DFT results

formula  symmetry  system  functional  remark  result  measured
indium aluminum antimonide (In2Al5Sb7)  I-4m2, #119  neutral V_Sb (site 4 of 4), supercell size: 28 atoms, reference: pure elements  PBEsol+D3(BJ)  doubtful: it includes the strain energy of another functional's geometry  formation energy 3.08 eV  -
fcc Ni  -  -  MACE-MPA-0 (machine-learned potential)  -  mean atomic volume 10.9 Å^3/atom  volume 10.94 Å³/atom (diffraction)
Ti-Cu-Al compound Ti5Cu3Al2  P3m1, #156  neutral Al_Cu (site 3 of 3), supercell size: 40 atoms, reference: pure elements  DFT (PBEsol)  -  formation energy -0.17 eV  -
gallium aluminum phosphide (Ga3Al2P5)  C2, #5  -  HSE06 hybrid DFT  -  calculated smallest valence-to-conduction band gap at the same k-point 2.837 eV  -
NiGeP3  Cc, #9  (010) slab, 10.6 Å thin film  r2SCAN+rVV10  -  work function 4.65 eV  -
ruthenium rhodium aluminum silicide (RuRhAlSi)  F-43m, #216  -  HSE12s  -  calculated band gap E_g 0.00 eV  -
francium gold selenide (FrAu3Se2)  C2/m, #12  -  r2SCAN meta-GGA  -  lattice constant a 11.23 angstrom; cell parameter along the b axis 6.489 angstrom; lattice parameter c 5.311 angstrom; density 8.338 g/cm^3; avg. NN distance r_NN 2.687 angstrom; average distance from Fr to its 18 nearest neighbors 4.094 angstrom  -
Ba3WO6  C2/m  -  PET-MAD-S 1.6 (machine-learned potential)  -  Hill-averaged shear modulus G_H 22.44 GPa; Hill Young's modulus E_H 62.63 GPa; ν (Hill average) 0.396; speed of sound (longitudinal, polycrystalline) 4.374 km s⁻¹; shear sound speed (polycrystalline) 1.819 km s⁻¹; Debye temperature derived from elastic moduli 238.5 K  -
sodium molybdenum fluoride (NaMoF6)  Fm-3m, #225  (001) slab, 12.5 Å thin film  r2SCAN meta-GGA  doubtful: the run may have ended in a false, metastable or unconverged electronic or spin state  average DOS within approximately ±0.2 eV of the Fermi level 0.374 states/eV per atom; spin polarization around the Fermi energy 100 %; maximum local spin moment 0.927 Bohr magnetons  -
Ti-Al compound TiAl  R-3m, #166  (10-11) slab, 10.0 Å thin film  v2-sregTM  -  average DOS within approximately ±0.2 eV of the Fermi level 0.945 states/eV per atom  -
Yb-Pd-Zn compound YbPdZn  Pnma, #62  (001) slab, 3.9 Å thin film  r2SCAN meta-GGA  doubtful: the k-mesh, or the interpolation on it, may be too coarse  work function 3.04 eV  -
Cu2O3  Fdd2  (110) surface, 3.7 Å film  r2SCAN+rVV10  -  surface formation energy 1.94 J m-2  -
D019 Ni3In  -  Bi_Ni, substituted fraction x = 1/18  HSE06 hybrid DFT  doubtful: it includes the strain energy of another functional's geometry  substitution energy 1.11 eV  -
Ta-V-Ga compound TaV2Ga  P4/mmm, #123  -  r2SCAN meta-GGA  -  enthalpy of formation -0.18 eV atom⁻¹  -
francium bismuth antimonide (Fr9BiSb2)  Immm, #71  -  PET-MAD-S 1.6 (machine-learned potential)  -  highest phonon frequency at q = 0 for the cell used in the calculation 61.80 cm-1  -
Cu4CaCdSi2Te8  Amm2, #38  -  GAM  -  average electron effective mass 0.10 mₑ  -
Ti-Ta-W compound TiTaW2  Imm2, #44  (010) slab, 9.0 Å thin film  r2SCAN meta-GGA  -  avg. NN distance r_NN 2.677 angstrom; geometric slab thickness excluding atomic radii 6.707 angstrom; minimum nearest-neighbour distance 2.606 angstrom  -
CrPO5  Cc  neutral P vacancy, 28-atom cell, from the pure elements  r2SCAN meta-GGA  doubtful  formation energy 11.12 eV  -
AgCu19  P-1  neutral Cu vacancy (site 9 of 10), 40-atom cell  DFT (PBEsol)  -  average DOS within approximately ±0.4 eV of the Fermi level 0.300 states/eV per atom  -
Mg6SeS2Te3  P31m  -  r2SCAN-L  -  enthalpy of mixing ΔH_mix from the P3m1 end members Mg2SeTe and Mg2STe -1.568 meV per atom  -
potassium thallium chloride (KTlCl2)  R3m, #160  -  DFT (PBEsol)  -  bulk modulus 20 GPa  -
Sc-Ag compound ScAg4  I4/m, #87  -  HSE06 hybrid DFT  -  average DOS within approximately ±0.2 eV of the Fermi level 0.298 states/eV per atom  -
Mg4HfZrFe2Rh8  I4/mmm, #139  -  SOGGA  doubtful: it includes the strain energy of another functional's geometry  enthalpy of mixing ΔH_mix from the P4/mmm end members Mg2ZrFeRh4 and Mg2HfFeRh4 0.234 meV per atom  -
sodium barium gallium fluoride (NaBaGaF6)  P312, #149  neutral Ga_i, supercell size: 27 atoms, reference: pure elements  HSE06 hybrid DFT  -  formation energy 2.99 eV  -